DFT results

Compound  Space group  System  Theory  Remark  Calculated band gap [eV]  expt.
WSSe  #156  -  PBE0@PBE  -  1.9  WSSe (P3m1): optical gap 1.84 eV (film, 1 layer, photoluminescence band centre)
Ta2MoLi  Fm-3m  -  DFT (PBEsol)  -  0.0  -
ZrPdS₄  #10  +2.4% biaxial strain in the (100) plane  DFT-LDA  -  0.0  -
Na₂GeO₃  #36  -  HSE06@PBE  -  4.8  -
PbZnS2  R3m  -  DFT-LDA  -  0.4  -
InGa3Al2P6  Cm  +2.4% biaxial strain in the (100) plane  HSE06@PBE  -  1.8  -
Hf₂ZrS₆  #12  +1% biaxial strain in the (001) plane  PBE+D3(BJ)  -  0.8  -
SiGeP₂O  #4  +1.5% biaxial strain in the (010) plane  HSE06@PBE  -  2.1  -
CuF₂  -  two-dimensional (2D) nanosheet  rSCAN  -  1.5  -
Pb5As  R32  on the lattice of Pb5Sb  DFT (PBEsol)  -  0.0  -
ordered Hf₀.₅Zr₀.₅O₂  #11  -  DFT-LDA  -  4.2  -
ordered AlP₀.₅As₀.₅  #160  -  PBE0@PBE  -  2.7  -
NaMnH3  Pm-3m  -  HSE06 hybrid DFT  not the ground state  2.5  -
Bi4OSe4Te  Cm  -  PBE+D3(BJ)  -  0.2  -
K3NaS2O8  P-3m1  at 2.5 GPa  PBE0@PBE  -  8.6  -
BaCaTi2O6  Pmm2  +4.5% uniaxial strain along [010]  GW (G0W0@PBE)  -  3.4  -
NaYbS₂  #166  -  HSEsol  4f levels left out  3.1  optical gap 2.7 eV (roughly, at an unstated temperature, by optical absorption)
MoWO6  P4mm  -0.8% biaxial strain in the (001) plane  PBE0@PBE  -  2.4  -
Sr₂Hg₄TlIn  #166  -2.4% uniaxial strain along [0001]  DFT (PBEsol)  -  0.0  -
In₂AlP₂As  #164  -  PW91  -  0.0  -
ordered TlCl₀.₅I₀.₅  #38  -  GLLB-SC  -  2.7  -
BeZnSe₂  #156  +1.5% shear strain between [0001] and [11-20]  HSE06@PBE  -  3.1  -
ordered InAg₂Cl₂.₅Br₀.₅  #156  -  HSE06@PBE  -  2.9  -
wurtzite-derived ZnSiN₂  -  +1.5% uniaxial strain along [100]  optB88-vdW  -  3.5  -
AlBN₂  #38  -  HSE06@PBE  -  3.5  -
Ba2YGaS5  Cmc21  -1.5% biaxial strain in the (010) plane, other dimensions held  HSE06 hybrid DFT  -  2.8  -
WTiSSe₃  #156  -4.5% biaxial strain in the (0001) plane  PBE+D3(BJ)  -  0.0  -
double perovskite Ba₂YBiO₆  #225  -  GW (G0W0@PBEsol)  -  3.5  -
CdIn2Se4  P-42m  -  HSE06@PBE  -  1.7  band gap 1.55 eV (photocurrent spectral response in a photoelectrochemical cell)
matlockite-type PbFBr  -  -  WC  -  2.5  -
FeSb₂  #58  started as Pnnm  DFT-LDA  -  0.0  band gap 0.03 eV (marcasite, single crystal, electrical resistivity)
Si₅C₃  #160  at 2 GPa  GFN1-xTB (tight binding)  doubtful: it relaxed to a cell whose proportions differ from the given one's by over 8%  0.0  -